HSE06@PBE predicts that Bi5SbSe4Te5 (No. 8) (under biaxial strain of +2.4% in the (001) plane) (remark: doubtful: the gap is so narrow that the bands may be crossed or inverted) has a calculated bandgap of 0.1 eV.

HSE predicts that the gallium aluminum arsenide GaAl2As3 (No. 156) (under biaxial strain of -1.2% in the (0001) plane) has a calculated bandgap of 2.0 eV.

GW (G₀W₀@LDA) predicts that rutile GeO2 (No. 136) (uniaxially strained by +2% along [100]) has a calculated bandgap of 3.6 eV. In the lab, unstrained GeO2 (rutile, P42/mnm) shows a band gap of 4.68 eV (10 K, optical absorption).

HSE06@PBE predicts that CdMg3S4 (P3m1) has a calculated bandgap of 3.2 eV.

PW91 gives ordered Cd0.8Hg0.2Se0.4Te0.6 (No. 44) a calculated bandgap of 0.2 eV.

HSE predicts that ordered Ga0.4Al0.6P (No. 119) (at p = 3 GPa) has a calculated bandgap of 2.2 eV.

HSE06@PBE gives Ge3Si3N8 (P-6) (+1% uniaxial strain along [0001]) a calculated bandgap of 4.7 eV.

HSE predicts that In5GaN6 (P3m1) (-3% uniaxial strain along [11-20], other dimensions held) has a calculated bandgap of 0.9 eV.

AM05 predicts that Ti3Nb2Cu5 intermetallic (No. 156) (at p = 10 GPa) has a calculated bandgap of 0.0 eV.

HSE06@PBE predicts that ordered ZnSi0.5Ge0.5N2 (No. 7) (under biaxial strain of +2% in the (001) plane) has a calculated bandgap of 3.9 eV.

GGA-PBE predicts that ordered CaHf0.5Zr0.5O3 (No. 123) has a calculated bandgap of 3.4 eV.

GGA-PBE predicts that CoBC (P-6m2) has a calculated bandgap of 0.0 eV.

LAK gives the lanthanum nickel silicide LaNi2Si3 (No. 191) (under biaxial strain of +2.4% in the (0001) plane) a calculated bandgap of 0.0 eV.

rSCAN predicts that the indium niobium oxide InNbO4 (No. 65) (at p = 15 GPa) has a calculated bandgap of 2.8 eV.

GGA-PBEsol gives InSbNi2O6 (No. 146) (under biaxial strain of +1% in the (0001) plane) (remark: doubtful: the gap is so narrow that the bands may be crossed or inverted) a calculated bandgap of 0.1 eV.

GW (G₀W₀@PBE) gives the calcium magnesium antimonide CaMg2Sb2 (No. 164) a calculated bandgap of 1.5 eV.

rev-vdW-DF2 gives GeSi2 (No. 156) a calculated bandgap of 0.6 eV.

GGA-PBE gives hexagonal GaTe (No. 194) (remark: doubtful: the gap is so narrow that the bands may be crossed or inverted) a calculated bandgap of 0.1 eV. Measurements on GaTe (P63/mmc) find a smallest direct gap of 1.45 eV (film, optical transmission).

revPBE predicts that PdNi3 intermetallic (No. 123) (-3.6% axial strain along [110] at fixed cross-section) has a calculated bandgap of 0.0 eV.

LDA predicts that the lead tin selenide Pb3SnSe4 (No. 99) has a calculated bandgap of 0.0 eV.

PBE0 predicts that the cesium titanium fluoride Cs2TiF6 (No. 164) (under biaxial strain of -0.75% in the (0001) plane) has a calculated bandgap of 7.9 eV.

GW (G₀W₀@PBE) gives ordered Ga0.5Al0.5N (No. 26) (uniaxially strained by -3% along [010]) a calculated bandgap of 4.4 eV.

GGA-PBEsol predicts that Te2P2O9 (No. 9) (uniaxially strained by +1% along [100]) has a calculated bandgap of 3.6 eV. Measurements on unstrained Te2P2O9 (Cc) find a band gap of 4.3 eV.

HSE06@PBE gives ordered W0.25Mo0.75Te2 (No. 187) (under biaxial strain of +2.4% in the (0001) plane) (remark: doubtful: the k-points may have missed a band edge, or a crossing of bands) a calculated bandgap of 1.0 eV.